Simulation summary

TiNiSb [#186]
functional: r2SCAN+rVV10
average volume per atom: 17 A^3/atom
observed: TiNiSb (F-43m): volume 16.87 Å³/atom (diffraction)

RbCuMg3Te4 [Pm]
functional: HSEsol
average volume per atom: 35 A^3/atom